{"formula": "Mg3Y2Cu", "sg": "R-3m", "case": "Ag substituting for Cu, 1 in 4", "xc": "DFT-r2SCAN", "ΔE_sub [eV]": -0.54}
{"formula": "HfNb₆Mo₂", "case": "thin film exposing the (001) face, with a thickness of about 9 Å, orientation given in the ordered crystal's own axes", "xc": "DFT-HSE06", "vacuum work function [eV]": 3.56}
{"formula": "ZrTeSe4", "sg": "P2/m", "case": "Hf substituting for Zr, 1 in 4", "xc": "r²SCAN+D3(BJ)", "cell parameter a [Å]": 6.137, "b [Å]": 3.849, "cell length c [Å]": 6.804, "average distance from the dopant site to its 6 nearest neighbors [Å]": 2.679, "per-atom volume change ΔV/V0 [%]": -0.187}
{"formula": "tetragonal Rb₂NiCl₅(100) slab", "sg": "I4mm", "case": "film 7.0 angstroms in thickness", "xc": "r²SCAN+rVV10", "valence band maximum below the vacuum level [eV]": 6.81}
{"formula": "Ba2CoReO6", "sg": "Fm-3m", "case": "neutral Co vacancy, 40-atom cell, from the pure elements", "xc": "DFT-r2SCAN", "remark": "not the ground state", "E_f [eV]": 0.68}
{"formula": "monoclinic In₄GaPAs₄", "sg": "Cm", "case": "Oᵢ× defect, cell size N_atoms = 30", "xc": "B1WC", "calculated largest energy gap near the Fermi level [eV]": 0.864, "calculated occupied-unoccupied gap [eV]": 0.864}
{"formula": "orthorhombic CuBiSF₂(110) slab", "sg": "Cmcm", "case": "film 14.7 angstroms in thickness", "xc": "DFT-PBEsol", "calculated energy band gap [eV]": 1.86}
{"formula": "Ba3MnSb2O6", "sg": "P-3m1", "case": "(10-10) surface, 15.0 Å film", "xc": "DFT-PBEsol", "surface energy σ [J m⁻²]": 0.61}
{"formula": "trigonal Ti₂Co₄Al₃", "sg": "P-3m1", "case": "v_Co× defect (14-fold site), cell size N_atoms = 36", "xc": "DFT-r2SCAN", "remark": "doubtful: the cell's symmetry or starting geometry may have kept it from a lower structure", "avg. 1NN radial relaxation around the defect (+ outward, − inward) [Å]": -0.099, "greatest distance moved by any host atom [Å]": 1.157}
{"formula": "orthorhombic AgNi₂GaF₈(100) slab", "sg": "Cmmm", "case": "film 10.0 angstroms in thickness", "xc": "DFT-HSE06", "calculated energy band gap [eV]": 2.68}
{"formula": "monoclinic Au₅Cu₂", "sg": "C2/c", "xc": "HSE03", "calculated energy band gap [eV]": 0.00}
{"formula": "orthorhombic Sc₂S₂BrI", "sg": "Pmm2", "xc": "HSE06+D3", "mean atomic volume [Å³/atom]": 28.3}
{"formula": "tetragonal Cs₅HF₄", "sg": "I4/m", "xc": "DFT-HSE06", "calculated Eg (direct) [eV]": 4.794}
{"formula": "MgY3Ir3Zn2", "sg": "Amm2", "xc": "SG4", "remark": "doubtful: it includes the strain energy of another functional's geometry", "formation energy from the elements [eV/atom]": -0.59}
{"formula": "orthorhombic BaIrAs₂(001) slab", "sg": "Cmcm", "case": "film 4.5 angstroms in thickness", "xc": "r²SCAN+D3(BJ)", "surface energy σ [J m⁻²]": 0.75}
{"formula": "orthorhombic BaHg₂", "sg": "Imma", "xc": "WC", "calculated energy band gap [eV]": 0.00}
{"formula": "monoclinic LaSbO₄(001) slab", "sg": "C2/c", "case": "film 6.1 angstroms in thickness", "xc": "DFT-r2SCAN", "surface energy σ [J m⁻²]": 1.14}
{"formula": "orthorhombic VHf₃NbC₅(010) slab", "sg": "Imm2", "case": "film 4.5 angstroms in thickness", "xc": "DFT-r2SCAN", "vacuum work function [eV]": 3.10}
{"formula": "tetragonal Cu₂HgI₄", "sg": "P-42m", "case": "Hg_I× defect, cell size N_atoms = 28", "xc": "DFT-HSE06", "remark": "doubtful", "calculated largest energy gap near the Fermi level [eV]": 1.040, "experimental value": "Cu2HgI4 (I-42m): band gap = 1.96 eV (film, optical measurement)"}
{"formula": "trigonal Pt₃CuAl₆(11-20) slab", "sg": "P3m1", "case": "film 4.2 angstroms in thickness", "xc": "HSE03", "remark": "doubtful", "near-Fermi-level density of states (DOS, window half-width ≈ 0.2 eV) [states/eV per atom]": 0.367}
{"formula": "orthorhombic Pd₃In", "sg": "Pmmn", "xc": "DFT-r2SCAN", "near-Fermi-level density of states (DOS, window half-width ≈ 0.4 eV) [states/eV per atom]": 0.442}
{"formula": "orthorhombic Ca₂ZrO₄(010) slab", "sg": "Pbam", "case": "film 4.9 angstroms in thickness", "xc": "r²SCAN+D3(BJ)-ATM", "CBM depth below vacuum [eV]": 1.26}
{"formula": "orthorhombic VPd₂Cu", "sg": "Fmmm", "case": "Mn_V defect, 1-in-8 replacement", "xc": "DFT-PBEsol", "near-Fermi-level density of states (DOS, window half-width ≈ 0.4 eV) [states/eV per atom]": 0.765, "DOS spin polarization near EF [%]": -1.52, "net magnetic moment of the simulation cell (spin only) [μB]": 2.944, "maximum site-projected spin moment [μB]": 3.812}
{"formula": "tetragonal LaZn₃Si(100) slab", "sg": "I4mm", "case": "film 4.2 angstroms in thickness", "xc": "DFT-HSE06", "remark": "doubtful: it includes the strain energy of another functional's geometry", "surface energy σ [J m⁻²]": 1.21}